Computed values

Task: estimate the r2SCAN meta-GGA result for Cs2PbSnBr6 (space group Fm-3m).
Answer: formation energy per atom -1.53 eV atom⁻¹

Task: estimate the WC result for the (010) surface of TiSc<sub>2</sub>SiO<sub>7</sub> (space group Cm) (film thickness 4.3 Å).
Answer: theoretical smallest valence-to-conduction band gap at the same k-point 3.306 eV

Experimentally, the (110) surface of AlSb (F-43m) has an ionisation energy of 5.22 eV (single crystal, (110) face, 2e+17 carriers per cm³, 300 K, p-type, photoemission threshold).
Q: What does HSE06 hybrid DFT give for the (110) surface of AlSb (film thickness 19.8 Å)?
A: The ionization energy is 5.26 eV.

Task: estimate the GGA-PBEsol result for the (110) surface of Ta<sub>5</sub>As<sub>4</sub> (space group I4/m) (film thickness 20.8 Å).
Answer: specific surface energy 1.15 J m⁻²

Task: estimate the r2SCAN+rVV10 result for a neutral O interstitial in PtTe2 (space group P-3m1) (27-atom cell).
Answer: DOS near E<sub>F</sub> (about ±0.4 eV) 0.310 states/eV per atom

Task: estimate the GGA-PBE result for N replacing Si (next to 1 C) in Si<sub>7</sub>C (space group P-43m) (1 out of 28).
Answer: DOS near E<sub>F</sub> (about ±0.4 eV) 0.129 states/eV per atom

Task: estimate the r2SCAN meta-GGA result for the (010) surface of TiHfO<sub>4</sub> (space group P2<sub>1</sub>/m) (film thickness 7.7 Å).
Answer: ionization energy 7.77 eV

Q: What does DFT-LDA give for the (100) surface of GeSc<sub>2</sub>Te<sub>4</sub> (space group I-4m2) (film thickness 8.9 Å)?
A: The theoretical smallest valence-to-conduction band gap at the same k-point is 0.565 eV.

Task: estimate the r2SCAN+D3(BJ) result for Au<sub>5</sub>Ba (space group P6/mmm).
Answer: DOS near E<sub>F</sub> (about ±0.4 eV) 0.366 states/eV per atom

Task: estimate the r2SCAN meta-GGA result for Cd substituting for Li in Li2CuP (space group P63/mmc) (1 in 16).
Answer: DOS near E<sub>F</sub> (about ±0.4 eV) 0.082 states/eV per atom

Q: What does GGA-PBEsol give for the (001) surface of CoNiSi2 (space group P21) (4.4 Å film)?
A: The avg. NN distance r<sub>NN</sub> is 2.270 Å, the slab thickness between the outermost nuclei is 2.816 Å and the closest atom–atom distance is 2.248 Å.

Q: What does GGA-PBEsol give for TiTa<sub>2</sub>C<sub>3</sub> (space group I4/mmm)?
A: The length of lattice vector a is 3.116 Å, the lattice parameter c is 13.19 Å, the mass per unit volume is 11.56 g/cm^3, the avg. NN distance r<sub>NN</sub> is 2.164 Å and the closest atom–atom distance is 2.153 Å.

Q: What does r2SCAN meta-GGA give for the (010) surface of Ga<sub>4</sub>InAlP<sub>4</sub>As<sub>2</sub> (space group Cm) (film thickness 17.8 Å)?
A: The ionization energy is 5.41 eV.

Q: What does SCAN give for GeSi<sub>3</sub>C<sub>3</sub>Sn (space group Pm)?
A: The DOS near E<sub>F</sub> (about ±0.4 eV) is 0.067 states/eV per atom.

Q: What does r2SCAN meta-GGA give for Sn<sub>2</sub>GeC (space group P-4m2) (remark: doubtful: it includes the strain energy of another functional's geometry)?
A: The mixing energy relative to SnC and SnGe in the F-43m structure is 256.7 meV atom⁻¹.

Q: What does rev-vdW-DF2 give for a sheet of MoReS4 (space group Cc) (1 layer)?
A: The DOS near E<sub>F</sub> (about ±0.2 eV) is 0.534 states/eV per atom.

Task: estimate the HSEsol result for GaAl<sub>3</sub>P<sub>4</sub> (space group P-43m).
Answer: theoretical VBM–CBM gap 2.25 eV

Q: What does DFT-LDA give for a freestanding sheet of 1T-HfSe<sub>2</sub> (space group P-3m1) (1L nanosheet)?
A: The ionization energy is 5.70 eV.

Task: estimate the GGA-PBEsol result for the (010) surface of TaNbW2Mo2 (space group Amm2) (4.5 Å film).
Answer: specific surface energy 3.02 J m⁻²

Task: estimate the GGA-PBEsol result for the (010) surface of Al<sub>3</sub>CuHf<sub>2</sub> (space group Cm) (film thickness 4.3 Å).
Answer: work function 4.48 eV

Experiment gives bulk MgSe (zincblende, F-43m) a band gap of 4.0 eV.
Q: What does r2SCAN meta-GGA give for the (001) surface of rock-salt MgSe (space group Fm-3m) (8.2 Å film)?
A: The theoretical smallest valence-to-conduction band gap at the same k-point is 3.041 eV.

Q: What does GGA-PBEsol give for Ga replacing Ge (3-fold site) in Pd<sub>6</sub>Ge<sub>2</sub>Si (space group P-6) (dopant: Ga, 16.7%)?
A: The length of lattice vector a is 6.596 Å, the lattice parameter c is 3.469 Å, the doped-site bond distance d<sub>avg</sub>, averaged over the 3 nearest neighbours is 2.457 Å and the relative variation of the volume per atom is 0.008 %.

Q: What does MACE-MPA-0 (machine-learned potential) give for the (010) surface of CoB (space group Pnma) (film thickness 4.6 Å)?
A: The specific surface energy is 2.66 J m⁻².

Q: What does GGA-PBEsol give for Y substituting for Ti (site 1 of 2) in Ti2Ni2AlSb (space group R3m) (1 in 8)?
A: The length of lattice vector a is 4.096 Å, the lattice parameter c is 20.40 Å, the doped-site bond distance d<sub>avg</sub>, averaged over the 10 nearest neighbours is 2.828 Å and the relative variation of the volume per atom is 3.170 %.

Task: estimate the r2SCAN meta-GGA result for Re<sub>2</sub>BiCsO<sub>8</sub> (space group P-3m1).
Answer: theoretical VBM–CBM gap 0.00 eV

Experimentally, CaF2 (Fm-3m) has a smallest direct gap of 12.1 eV (far-UV reflectance).
Q: What does r2SCAN meta-GGA give for CaF2 (space group Pmc21)?
A: The theoretical smallest valence-to-conduction band gap at the same k-point is 7.392 eV.

Q: What does GGA-PBE give for the (010) surface of SnGeO4 (space group P21/c) (7.4 Å film) (remark: doubtful: it includes the strain energy of another functional's geometry)?
A: The specific surface energy is 1.24 J m⁻².

Q: What does GGA-PBEsol give for a neutral Pt vacancy in geversite (PtSb<sub>2</sub>) (simulation box of 24 atoms)?
A: The DOS near E<sub>F</sub> (about ±0.4 eV) is 0.364 states/eV per atom.

Q: What does GGA-PBE give for a neutral As interstitial in α-As (supercell size: 32 atoms, reference: pure elements)?
A: The defect formation energy is 2.66 eV.

Task: estimate the revPBE result for the (10-10) surface of AgAu (space group R-3m) (film thickness 4.2 Å).
Answer: DOS near E<sub>F</sub> (about ±0.2 eV) 0.308 states/eV per atom

Task: estimate the GGA-PBE result for Zn replacing Al in Al<sub>2</sub>Mo<sub>4</sub>CN (space group P-3m1) (dopant: Zn, 12.5%) (remark: doubtful: the cells may differ in a second way, such as a distortion that only some of them made, so their differences needn't come from the stated change).
Answer: length of lattice vector a 2.965 Å, lattice parameter c 13.81 Å, doped-site bond distance d<sub>avg</sub>, averaged over the 12 nearest neighbours 2.893 Å and relative variation of the volume per atom -0.128 %

Task: estimate the rev-vdW-DF2 result for a neutral S vacancy (site 6 of 7) in ReMo<sub>3</sub>S<sub>7</sub>Te (space group P3m1) (supercell size: 36 atoms, reference: pure elements) (remark: doubtful: it includes the strain energy of another functional's geometry).
Answer: defect formation energy 3.23 eV